First-principles data

Q: What does GFN1-xTB (tight binding) give for GeSi2 (Imma) (at 6 GPa) (remark: doubtful: the gap is so narrow that the bands may be inverted)?
A: The electron effective mass is 0.36 electron masses.

Q: What does PBE+D3(BJ) give for InGaSeS (P3m1) (at 3 GPa)?
A: The change in volume is -7.312 %.

Task: estimate the PBE+U result for the cobalt bismuth oxide CoBiO4 (Imma).
Answer: formation energy -1.24 eV per atom

Task: estimate the GGA-PBEsol result for inverse Heusler Mn2CoAl (remark: doubtful).
Answer: lattice constant a 5.645 Å, density 7.228 g/cm³, mean distance to the nearest neighbour 2.445 Å, shortest distance from Mn to its first shell of neighbours 2.445 Å and longest distance from Mn to its first shell of neighbours 2.445 Å
As measured, Mn2CoAl (F-43m) has a = 5.839 Å (inverse Heusler, arc-melted).

Task: estimate the GLLB-SC result for a 2D form of Ba2SnGeSe4 (on the lattice of Ba2SnGeS4) (remark: doubtful: the gap is so narrow that the bands may be inverted).
Answer: hole mass (harmonic mean over directions) 0.116 m_e

Task: estimate the revTPSS result for Sr3AsSb (Pm-3m) (at 1 GPa).
Answer: calculated smallest direct gap 0.395 eV

Q: What does GGA-PBEsol give for the cesium aluminum oxide Cs3AlO3 (P21/c) (+1.5% shear strain between [100] and [010]) (remark: doubtful)?
A: The hole mass (harmonic mean over directions) is 5.657 m_e.

Q: What does optB88-vdW give for intermetallic PtNiCu2 (R3m)?
A: The volume is 12.9 Å³ per atom.

Q: What does PET-OMat-S (machine-learned potential) give for orthorhombic calcium hafnium oxide (Pnma) (+1.5% biaxial strain in the (100) plane)?
A: The volume is 13.2 Å³ per atom.

Q: What does rev-vdW-DF2 give for Sn2SiC (R3m) (at 6 GPa)?
A: The volume is 18.8 Å³ per atom.

Task: estimate the GFN1-xTB (tight binding) result for In5Ga2PAs6 (R3m) (+1.5% biaxial strain in the (0001) plane).
Answer: volume 26.6 Å³ per atom

Q: What does LDA give for GaSe (P63/mmc) (started as wurtzite)?
A: The volume is 23.6 Å³ per atom.
Experimentally, GaSe (P-6m2) has a volume of 24.14 Å³/atom (diffraction).